Q: What does HSE06 hybrid DFT give for Gd4FeO4Se4 in C2/m?
A: The calculated minimum direct band gap is 0.37 eV.

Task: estimate the HSE06 hybrid DFT result for Rb2ScGaBr6 in R-3.
Answer: calculated minimum direct band gap 3.35 eV and calculated fundamental gap including spin–orbit effects 3.33 eV

Task: estimate the GW (G0W0@r2SCAN) result for BaBiBS4 in C2/m.
Answer: calculated minimum direct band gap 3.36 eV, spectral weight of the quasiparticle peak at the VBM 0.76, QP weight at the CBM 0.79, calculated fundamental gap including spin–orbit effects 2.92 eV and calculated minimum direct band gap with spin-orbit coupling 3.09 eV
As measured, it has a band gap of 2.34 eV (experimental value quoted from Geng et al.).

Task: estimate the HSE06 hybrid DFT result for terbium oxytelluride in No. 139 (remark: 4f levels left out).
Answer: calculated minimum direct band gap 2.97 eV, calculated fundamental gap including spin–orbit effects 1.75 eV and calculated minimum direct band gap with spin-orbit coupling 2.69 eV

Task: estimate the r2SCAN+U+rVV10 result for Br7 Rb3 V1 in No. 8.
Answer: calculated minimum direct band gap 0.70 eV

Task: estimate the HSE06 hybrid DFT result for N1 O2 Pa1 Ra1 in No. 123.
Answer: calculated minimum direct band gap 3.46 eV, calculated fundamental gap including spin–orbit effects 3.03 eV and calculated minimum direct band gap with spin-orbit coupling 3.15 eV

Q: What does HSE06 hybrid DFT give for Cu1 H6 Ir1 K2 in No. 164?
A: The calculated minimum direct band gap is 3.15 eV, the calculated fundamental gap including spin–orbit effects is 3.08 eV and the calculated minimum direct band gap with spin-orbit coupling is 3.17 eV.

Task: estimate the GW (G0W0@r2SCAN) result for BaNiTeO6 in P312.
Answer: calculated minimum direct band gap 2.83 eV, spectral weight of the quasiparticle peak at the VBM 0.69, QP weight at the CBM 0.70, calculated fundamental gap including spin–orbit effects 2.79 eV and calculated minimum direct band gap with spin-orbit coupling 2.79 eV

Q: What does HSE06 hybrid DFT give for Ba5 O14 P3 in No. 176?
A: The calculated minimum direct band gap is 2.57 eV.

Task: estimate the r2SCAN+U result for F6 Ge2 Mn1 in No. 15.
Answer: calculated minimum direct band gap 4.21 eV

Task: estimate the HSE06 hybrid DFT result for Cu1 O1 Sb1 Se1 in No. 26.
Answer: calculated minimum direct band gap 1.27 eV, calculated fundamental gap including spin–orbit effects 1.24 eV and calculated minimum direct band gap with spin-orbit coupling 1.24 eV

Task: estimate the HSE06 hybrid DFT result for Pd(SO<sub>4</sub>)<sub>2</sub>·2H<sub>2</sub>O in No. 14.
Answer: calculated minimum direct band gap 3.04 eV and calculated fundamental gap including spin–orbit effects 3.02 eV

Q: What does GW (G0W0@r2SCAN) give for chalcopyrite silver aluminium sulfide in No. 122?
A: The calculated minimum direct band gap is 3.44 eV, the spectral weight of the quasiparticle peak at the VBM is 0.78, the QP weight at the CBM is 0.81, the calculated fundamental gap including spin–orbit effects is 3.43 eV and the calculated minimum direct band gap with spin-orbit coupling is 3.43 eV.
As measured, AgAlS2 (I-42d) has a band gap of 3.13 eV (single crystal, room-temperature gap) and a band gap of 3.13 eV (chalcopyrite).

Task: estimate the HSE06 hybrid DFT result for AgNbMoO6 in P-31c.
Answer: calculated minimum direct band gap 2.20 eV and calculated fundamental gap including spin–orbit effects 1.98 eV

Q: What does r2SCAN+U+rVV10 give for TlMoBr6 in P-1?
A: The calculated minimum direct band gap is 0.92 eV and the calculated fundamental gap including spin–orbit effects is 0.81 eV.

Q: What does HSE06 hybrid DFT give for Cl5 Cs3 I2 Sn2 in No. 139?
A: The calculated minimum direct band gap is 1.79 eV, the calculated fundamental gap including spin–orbit effects is 1.57 eV and the calculated minimum direct band gap with spin-orbit coupling is 1.57 eV.